{"compound": "orthorhombic Cs2 In1 Pt2", "space_group": "Immm", "method": "r²SCAN+rVV10", "calculated density [g cm⁻³]": 8.50, "formation energy ΔEcp relative to the most competing phases [meV atom⁻¹]": 66, "energy of cohesion [eV/atom]": 3.54, "D(EF) [per eV per atom]": 0.36}
{"compound": "rhombohedral Mg2 Sb2 Te5 Yb6", "space_group": "R-3m", "method": "r²SCAN+rVV10", "net spin moment [μB per atom]": 0.00}
{"compound": "tetragonal Ca11 Mg32 Na1 Rh16", "space_group": "P4mm", "method": "r2SCAN meta-GGA", "calculated band gap Eg [eV]": 0.00}
{"compound": "rhombohedral Ir2 Ni15 Os1 Zn2", "space_group": "R-3m", "method": "r2SCAN meta-GGA", "maximum local moment m_max [μ_B]": 0.80, "magnetization [T]": 0.61, "absolute spin polarisation at the Fermi level [%]": 52, "FM stabilisation energy against the most favourable competing order [meV per magnetic atom]": 29}
{"compound": "α-zinc pyrovanadate", "system": "(11-1) slab", "method": "r²SCAN+rVV10", "remark": "about 0.5 eV more on a face of like energy", "VBM depth below vacuum (semi-local functional) [eV]": 7.38, "χ (semilocal DFT) [eV]": 4.67}
{"compound": "orthorhombic B2 Pt1 Ti2", "space_group": "Cmmm", "method": "r2SCAN meta-GGA", "calculated density [g cm⁻³]": 9.18, "energy of cohesion [eV/atom]": 6.51, "D(EF) [per eV per atom]": 0.459}
{"compound": "valentinite (diantimony trioxide)", "method": "r²SCANh", "calculated smallest direct gap [eV]": 3.26, "calculated band gap in the presence of spin-orbit coupling [eV]": 3.25, "calculated density [g cm⁻³]": 5.67, "formation energy ΔEcp relative to the most competing phases [meV atom⁻¹]": 8, "experimental value": "optical gap = 3.32 eV (taking the transition as direct, at an unstated temperature, by diffuse reflectance, on a powder), optical gap = 3.3 eV (orthorhombic), density = 5.67 g/cm³ (valentinite, listed as specific gravity)"}
{"compound": "monoclinic pentacopper silicide (Cu5Si)", "space_group": "P2_1", "method": "r2SCAN meta-GGA", "shear modulus G [GPa]": 57, "Young's modulus of elasticity [GPa]": 153}
{"compound": "tetragonal Ge1 Li2 Mg1 Se4", "space_group": "I-42m", "method": "r²SCAN+rVV10", "shear modulus G [GPa]": 16, "Young's modulus of elasticity [GPa]": 42}
{"compound": "hexagonal C3 Mo1 Ti2", "space_group": "P6_3/mmc", "method": "r2SCAN meta-GGA", "bulk elastic modulus [GPa]": 299}
{"compound": "monoclinic I2 Sn2 Te1", "space_group": "P2_1/m", "method": "G0W0 with spin-orbit coupling", "calculated band gap Eg [eV]": 1.56}
{"compound": "orthorhombic C2 Pb1 Si1", "space_group": "Pna2_1", "method": "HSE06 hybrid DFT", "calculated smallest direct gap [eV]": 2.40}
{"compound": "monoclinic Cd7 Ge1 Mg14 Se34 Zn14", "space_group": "Cm", "method": "HSEsol", "enthalpy of formation [eV/atom]": -0.99}
{"compound": "pyrite-type CdS2", "space_group": "Pa-3", "method": "r²SCAN+rVV10", "calculated band gap Eg [eV]": 1.57}
{"compound": "skutterudite Co2Ge3S3", "system": "(10-11) slab, non-spin-polarized", "method": "r2SCAN meta-GGA", "IP [eV]": 4.84}
{"compound": "rhombohedral K2 Nb1 O6 Ta1", "space_group": "R3", "method": "HSE06 hybrid DFT", "calculated smallest direct gap [eV]": 5.88, "calculated band gap in the presence of spin-orbit coupling [eV]": 5.74, "calculated density [g cm⁻³]": 4.87, "formation energy ΔEcp relative to the most competing phases [meV atom⁻¹]": 8, "experimental value": "KTa0.5Nb0.5O3 (alloy): band gap = 3.6 eV"}
{"compound": "monoclinic Na1 Ta1 Te2", "space_group": "P2_1/m", "method": "r²SCAN+rVV10", "volume per atom [Å^3/atom]": 24.9}
{"compound": "hexagonal N6 V5", "space_group": "P6_3/mcm", "method": "r2SCAN meta-GGA", "remark": "the magnetic order is undecided", "net spin moment [μB per atom]": 0.09}
{"compound": "tetragonal lanthanum gallium oxide (LaGaO3)", "space_group": "P4/mbm", "method": "r2SCAN meta-GGA", "net spin moment [μB per atom]": 0.00}
{"compound": "orthorhombic Br9 Ca1 Cs3 Sn2", "space_group": "Ima2", "system": "(611) slab", "method": "r²SCAN+rVV10", "remark": "perhaps lowered by a distortion", "γ_surf [J m-2]": 0.24}
{"compound": "rhombohedral B2 Ga1 Ir1 O6", "space_group": "R-3", "method": "r2SCAN meta-GGA", "net spin moment [μB per atom]": 0.00}
{"compound": "monoclinic Bi10 O1 Pb1 Se8 Y1", "space_group": "Cm", "system": "(001) slab", "method": "r²SCAN+rVV10", "E_ads(H) with this run's functional [eV]": -0.82}
{"compound": "rhombohedral Os1 Pt7 Ru8 Sc15 V1", "space_group": "R3m", "system": "(10-14) slab", "method": "r2SCAN meta-GGA", "γ_surf [J m-2]": 1.96}
{"compound": "Ra2InSb2F", "space_group": "P42/mcm", "method": "r2SCAN meta-GGA", "calculated density [g cm⁻³]": 6.53, "formation energy ΔEcp relative to the most competing phases [meV atom⁻¹]": -13, "energy of cohesion [eV/atom]": 3.57}